| crystal | symmetry | case | method | remark | result | expt. |
|---|---|---|---|---|---|---|
| Sn4SSe3 | Pm | - | HSE06 hybrid DFT | - | theoretical band-gap energy 1.10 eV | Sn4SSe3 (alloy, Pnma): band gap = 0.94 eV (300 K) |
| MgZn5Sb4 | No. 111 | at 1.5 GPa | DFT (PBE) | doubtful | near-Fermi-level density of states (DOS, window half-width ≈ 0.2 eV) 0.196 states/eV per atom | - |